[r2SCAN] orthorhombic Au3K3O2Rb4 in Immm: theoretical Eg^dir = 0.68 eV, theoretical SOC-corrected band gap = 0.49 eV
[r2SCAN] Na2SnF6 in P42/mnm: mean force-constant self-term for Na = 61 N/m, mean force-constant self-term for Sn = 586 N/m, mean force-constant self-term for F = 129 N/m
[r2SCAN and r2SCAN+rVV10] trigonal Cs3Bi2Br9 (cesium bismuth bromide) in P-3m1: static dielectric constant = 9.5; vs observed: static permittivity = 11.75 (single crystal)
[HSE06+SOC] LaScGeO5 in C2/c, electrons: thermopower at 600 K for a doping level of 1e+18 cm⁻³ = -488 uV/K, thermopower at 600 K for a doping level of 1e+19 cm⁻³ = -293 uV/K, thermopower at 600 K for a doping level of 1e+20 cm⁻³ = -121 uV/K
[r2SCAN] orthorhombic Ni3S8Ta2 in Pbam, at 600 K: median group velocity of heat-carrying phonons along the direction of highest thermal conductivity = 2.4 km/s, median lifetime of phonons carrying heat along the best-conducting direction = 11 ps
[r2SCAN] orthorhombic BaZnF4 (barium zinc fluoride) in Cmc2_1: first moment of the normalized barium partial phonon density of states = 98 cm-1, first moment of the normalized zinc partial phonon density of states = 193 cm-1, first moment of the normalized fluorine partial phonon density of states = 252 cm-1
[r2SCAN+SOC] AgCuCdGeSe4 in I-4 (remark: The undoped crystal's own electrons and holes change the coefficient by 10 μV/K or more up to 10¹⁸ per cm³ at 300 K, up to 10¹⁹ at 600 K and up to 10²⁰ at 900 K, and the second set's often at heavier doping and lower temperature too. Those values, of which some even have their sign reversed, hang on the gap, and on giving electrons and holes the same relaxation time. r2SCAN usually makes a gap too narrow. HSE06 gives these bands a gap of 0.76 eV): intrinsic thermopower at 300 K = -176 uV/K, intrinsic thermopower at 600 K = -103 uV/K, intrinsic thermopower at 900 K = -80 uV/K
[r2SCAN+SOC] orthorhombic O7STe2 in Pmn2_1, mobile electrons: thermopower at 300 K for a doping level of 1e+18 cm⁻³ = -601 uV/K, thermopower at 300 K for a doping level of 1e+19 cm⁻³ = -404 uV/K, thermopower at 300 K for a doping level of 1e+20 cm⁻³ = -221 uV/K, thermopower at 300 K for a doping level of 1e+21 cm⁻³ = -88 uV/K
[r2SCAN] Nd3NbO7 in Pnma, at 300 K: cubic force at classical thermal amplitudes (% of harmonic) = 15, 100 × τ_4ph⁻¹/τ_total⁻¹ for heat-carrying modes = 12, percentage contribution of tunneling to thermal conductivity = 25
[r2SCAN and HSE06] trigonal BaO6TeV in P-31c: static dielectric constant = 11.7
[r2SCAN+rVV10] cubic As4Sn3 in P-43m, at 600 K: median free path ℓ of the phonons that carry heat = 29 nm, median vg (heat carriers) = 1.7 km/s, median relaxation time of heat-carrying phonons = 18 ps
[r2SCAN] hexagonal bismuth phosphate in P3_121: maximum longitudinal piezoelectric coefficient e33* = 1.45 C/m2, maximum longitudinal piezoelectric coefficient d33* = 20.6 pC/N, max. shear d coefficient = 41.5 pC/N, hydrostatic charge coefficient dh (absolute value) = 0.0 pC/N, effective g33 along the optimum direction = 82.6 mV m/N, maximum thickness-mode electromechanical coupling coefficient k_t² = 9.3 %
[HSE06] monoclinic La2O9Ti3 in C2/m: high-frequency dielectric constant = 5.23, n = 2.29, birefringence = 0.011, sub-gap reflectivity R = 0.153, αel = 24.4 Å³ per formula unit
[HSE06+SOC] orthorhombic In2Te3 (indium(III) telluride) in Imm2: undoped Seebeck coefficient at 600 K in the density-of-states scattering model = -714 uV/K, undoped Seebeck coefficient at 900 K in the density-of-states scattering model = -474 uV/K
[r2SCAN] hexagonal FLaTe in P6_3/mmc, at 300 K: lattice thermal conductivity along the a axis = 4.3 W/m-K, b-axis lattice thermal conductivity = 4.3 W/m-K, lattice thermal conductivity along [001] = 5.3 W/m-K
[r2SCAN] rhombohedral IrO6Sr3Y in R-3c, at 300 K: frequency at 50% cumulative lattice thermal conductivity for 100 nm grains = 82 cm-1, frequency at 90% cumulative lattice thermal conductivity for 100 nm grains = 187 cm-1
[r2SCAN] tetragonal BiGaPd2Ti2 in I-42d: phonon free energy at 50 K = 30 meV/atom, phonon free energy at 100 K = 26 meV/atom, phonon free energy at 200 K = 7 meV/atom, phonon free energy at 298 K = -23 meV/atom, phonon free energy at 600 K = -157 meV/atom, phonon free energy at 1000 K = -395 meV/atom
[r2SCAN] CaAs2 in P21/m: Ca root mean square displacement (1D RMSD) at 0 K = 0.053 Å, As root mean square displacement (1D RMSD) at 0 K = 0.045 Å
[r2SCAN+SOC] trigonal MoS2Se4W2 in P3m1, free holes (remark: The undoped crystal's own electrons and holes change the coefficient by 10 μV/K or more up to 10¹⁸ per cm³ at 600 K and up to 10¹⁹ at 900 K, and the second set's often at heavier doping and lower temperature too. Those values, of which some even have their sign reversed, hang on the gap, and on giving electrons and holes the same relaxation time. r2SCAN usually makes a gap too narrow. HSE06 gives these bands a gap of 0.84 eV): thermopower at 600 K for a doping level of 1e+18 cm⁻³ = 502 uV/K, thermopower at 600 K for a doping level of 1e+19 cm⁻³ = 347 uV/K, thermopower at 600 K for a doping level of 1e+20 cm⁻³ = 169 uV/K, thermopower at 600 K for a doping level of 1e+21 cm⁻³ = 68 uV/K
[r2SCAN+SOC] monoclinic Ba2F4O3W in Cc, free holes (remark: The holes are so heavy that they may hop rather than move in bands, which the calculation assumes): thermopower at 900 K for a doping level of 1e+18 cm⁻³ = 854 uV/K, thermopower at 900 K for a doping level of 1e+19 cm⁻³ = 656 uV/K, thermopower at 900 K for a doping level of 1e+20 cm⁻³ = 457 uV/K, thermopower at 900 K for a doping level of 1e+21 cm⁻³ = 258 uV/K
[r2SCAN] monoclinic F8SiZn2 in C2/m, at 300 K: cubic force at classical thermal amplitudes (% of harmonic) = 16, 100 × τ_4ph⁻¹/τ_total⁻¹ for heat-carrying modes = 16, percentage contribution of tunneling to thermal conductivity = 10
[r2SCAN] Hf3SnO8 in P2: Fröhlich polaron constant α of conduction electrons = 2.58, electron polaron binding energy Ep = 205 meV, m*_pol (electron) = 1.9 m_0, average longitudinal optical (LO) phonon energy = 77 meV
[r2SCAN] double half-Heusler InNi2SbTi2, at 600 K: median free path ℓ of the phonons that carry heat = 46 nm, median vg (heat carriers) = 2.9 km/s, median relaxation time of heat-carrying phonons = 14 ps
[HSE06] rhombohedral KS2Tb in R-3m, mobile electrons: thermopower at 900 K for a doping level of 1e+18 cm⁻³ = -677 uV/K, thermopower at 900 K for a doping level of 1e+19 cm⁻³ = -479 uV/K, thermopower at 900 K for a doping level of 1e+20 cm⁻³ = -284 uV/K, thermopower at 900 K for a doping level of 1e+21 cm⁻³ = -116 uV/K